BaYMn4P4 (P4/mmm) (at 3 GPa) was studied in HSE06, where its density of states within about 0.2 eV of the Fermi energy equals 0.280 states/eV per atom, its spin polarization around the Fermi energy equals -30.67 % and its maximum local spin moment equals 4.129 μB.
beta-PbO (Pbcm) (at 1 GPa) was studied in HSE06, where its computed bandgap energy equals 2.91 eV. As measured, PbO (Pbcm) at ambient pressure has a band gap of 2.7 eV (at an unstated temperature).
Within MS0, cubic PoSe₃ (Im3̄m) (+2.25% biaxial strain in the (001) plane) is found to have a cell volume per atom of 26.3 Å^3/atom.
tetragonal bismuth ruthenium iron oxide Bi₂RuFeO₆ (P4/mmm) (at 10 GPa) was studied in OFR2, where its net magnetic moment μ equals 0.55 μB/atom.
trigonal Mo₂STe₃ (P3̄m1) (P3m1 order with 14% unlike pairs) was studied in HSE06 (remark: doubtful: it includes the strain energy of another functional's geometry), where its relative energy taking the P3m1 atomic ordering with 22% unlike-species pairs as zero equals 4.356 meV atom⁻¹.
monoclinic Ga₄S₄SeTe (C2/m) (at 12 GPa) was studied in MS1, where its density of states within about 0.2 eV of the Fermi energy equals 0.358 states/eV per atom.
Within WC, Mn5Ge (R32) (remark: not the ground state; doubtful: it includes the strain energy of another functional's geometry) is found to have a formation energy per atom of -0.02 eV atom⁻¹.
Within r2SCAN-L, TeOI2 (P21/c) (at 1 GPa) is found to have an orientationally averaged effective hole mass (harmonic average) of 0.867 m₀.
tetragonal intermetallic Co₃PtNi₂ (I4₁/amd) (+2.4% biaxial strain in the (001) plane, other dimensions held) was studied in r²SCAN, where its net magnetic moment μ equals 1.27 μB/atom.
Within WC, monoclinic intermetallic HfTi₂Zn₂Al₂ (C2/m) is found to have a density of states within about 0.4 eV of the Fermi energy of 0.756 states/eV per atom.
monoclinic rubidium chromium sulfide RbCrS₂ (C2/c) (on the lattice of RbCrSe2) was studied in r²SCAN, where its computed bandgap energy equals 0.81 eV.
trigonal Nb₂ReSe₄Te₂ (P3m1) was studied in rev-vdW-DF2, where its formation energy per atom equals -0.51 eV atom⁻¹.